We ran GFN1-xTB (tight binding) on Al2AsGaP2 in P3m1, trigonal and found that its volume is 21.9 Å³/atom.
When monoclinic HfO2 in P21/c is calculated with MS2, the computed band gap is 4.23 eV. Measurements on it find a band gap of 6.0 eV (monoclinic, approximate).
When InN2Tl in Cm, monoclinic (under +3% shear between [001] and [010]) is calculated with LDA, the energy relative to the unstrained cell is 2.053 meV/atom and the shear stress is 1.362 GPa.
When Cs2RbPb3I9 in P-3m1 is calculated with GGA-PBEsol (remark: doubtful: it includes the strain energy of another functional's geometry), the energy of formation is -1.13 eV/atom.
We ran GGA-PBEsol on face-centered cubic hafnium metal and found that its volume is 21.5 Å³/atom. In experiments on Hf (P63/mmc), the volume is 22.38 Å³/atom (diffraction).
When L10 GaMn is calculated with GGA-PBEsol, the density of states within about 0.2 eV of the Fermi level is 0.462 states/eV per atom, the mean Fermi velocity is 5.264 10⁵ m/s, the spin polarisation near the Fermi level is -26.40 % and the largest spin moment on one atom is 2.374 μB.
We ran PET-OMat-S+D3(BJ) (machine-learned potential) on half-Heusler VRuSb in F-43m and found that its longitudinal speed of sound in a polycrystal is 5.066 km/s, its transverse speed of sound in a polycrystal is 2.253 km/s and its elastic Debye temperature is 289.9 K.
When ordered Hf0.5Ti0.5O2 in P-3m1, trigonal is calculated with GGA-PBE, the volume is 27.4 Å³/atom.
When Ni6PbY12 in Im-3, cubic is calculated with GGA-PBE, the largest spin moment on one atom is 0.000 μB.
We ran HSE06 on a sheet of Cr2I2ClBr3 (+0.5% biaxial strain in its plane) and found that its computed band gap is 2.58 eV.
When ScB2N3 in C2/m is calculated with SevenNet-l3i5 (machine-learned potential) (remark: doubtful: it includes the strain energy of another functional's geometry), the energy of formation is -1.00 eV/atom.
When MoS2Se6Sn3 in P3m1, trigonal is calculated with rev-vdW-DF2, the computed band gap is 0.00 eV.
We ran GGA-PBEsol on a sheet of GeBiSbSe4 and found that its electron affinity is 4.84 eV.
When BiFeO6SnSr in F-43m, cubic is calculated with GGA-PBEsol (remark: not the ground state; doubtful), the density of states within about 0.2 eV of the Fermi level is 0.218 states/eV per atom and the spin polarisation near the Fermi level is -81.58 %.
We ran PET-OMat-S (machine-learned potential) on Al8Co2TaTi in Imm2, orthorhombic and found that its volume is 14.6 Å³/atom.
We ran MACE-MPA-0 (machine-learned potential) on copper aluminum dioxide in P3m1, trigonal (under an applied pressure of 4 GPa) and found that its volume is 11.2 Å³/atom. In experiments on CuAlO2 (R-3m) at ambient pressure, the volume is 10.04 Å³/atom (diffraction).
We ran PET-MAD-S 1.6 (machine-learned potential) on ordered In0.5Ga0.5N in P3m1, trigonal (under an applied pressure of 2 GPa) (remark: without LO-TO splitting) and found that its top optical phonon is 670 cm-1.
We ran LDA on ordered IrSe1.5Te0.5 in P3m1, trigonal and found that its density of states within about 0.2 eV of the Fermi level is 0.727 states/eV per atom.
We ran r2SCAN+rVV10 on NbSe4W in P-3m1, trigonal (remark: doubtful: it includes the strain energy of another functional's geometry) and found that its energy of formation is -0.78 eV/atom.
When Ba2O6SnTi in P4/mmm, tetragonal ([001] axis strained uniaxially by -1.2%) is calculated with GGA-PBE (remark: doubtful), the hole mass (harmonic mean over directions) is 1.160 m_e.
When ordered InP0.5Sb0.5 in R3m, rhombohedral is calculated with PET-MAD-S 1.6 (machine-learned potential), the volume is 30.1 Å³/atom.
When tantalum disulphide in Pa-3, cubic is calculated with LDA, the density of states within about 0.4 eV of the Fermi level is 0.822 states/eV per atom.
We ran GGA-PBEsol on F2HfN2Zr in P-4m2, tetragonal ([110] axis strained uniaxially by +3%) and found that its lattice constant a is 3.671 Å, its lattice constant c is 5.102 Å, its density is 8.115 g/cm³, its mean distance to the nearest neighbour is 2.227 Å, its shortest distance from N to its first shell of neighbours is 2.234 Å and its longest distance from N to its first shell of neighbours is 2.236 Å.
When Ag2InGaTe4 in C2 is calculated with GGA-PBE, the lattice constant a is 9.169 Å, the lattice constant b is 12.68 Å, the lattice constant c is 6.483 Å, the density is 5.674 g/cm³ and the mean distance to the nearest neighbour is 2.736 Å.
We ran GGA-PBE on O6RuSr2Ti in P4/mmm, tetragonal (under an applied pressure of 6 GPa) and found that its lattice constant a is 3.886 Å, its lattice constant c is 7.850 Å, its density is 5.885 g/cm³, its mean distance to the nearest neighbour is 2.098 Å, its shortest distance from Sr to its first shell of neighbours is 2.736 Å and its longest distance from Sr to its first shell of neighbours is 2.788 Å.
When Al2Ba3HfO8 in Cm, monoclinic is calculated with PBE+U, the computed band gap is 2.85 eV.
We ran GGA-PBE on AlGa2InO6 in R3, rhombohedral ([0001] axis strained uniaxially by -2%) and found that its mean transverse strain is 0.435 %.
When Mg4O8SnZr in P2/m, monoclinic (+4.5% biaxial strain parallel to (001), zero out-of-plane strain) is calculated with LAK, the hole mass (harmonic mean over directions) is 2.148 m_e.
When ordered Mg0.6Cd0.4O in I4/mmm, tetragonal is calculated with SevenNet-l3i5 (machine-learned potential), the volume is 11.5 Å³/atom.
We ran GGA-PBE on Pd6Ge2Si in P-62c and found that its energy of formation is -0.57 eV/atom.
When Bi2CaMn in P4/nmm, tetragonal (biaxial ε_∥ = -1%, (110) plane) is calculated with PET-OMat-S (machine-learned potential), the volume is 27.5 Å³/atom. In the lab, unstrained Bi2CaMn (P4/nmm) shows a volume of 28.05 Å³/atom (diffraction).
We ran GGA-PBE on LaZn2 in P6/mmm, hexagonal (under an applied pressure of 2 GPa) and found that its density of states within about 0.2 eV of the Fermi level is 0.756 states/eV per atom and its mean Fermi velocity is 4.345 10⁵ m/s.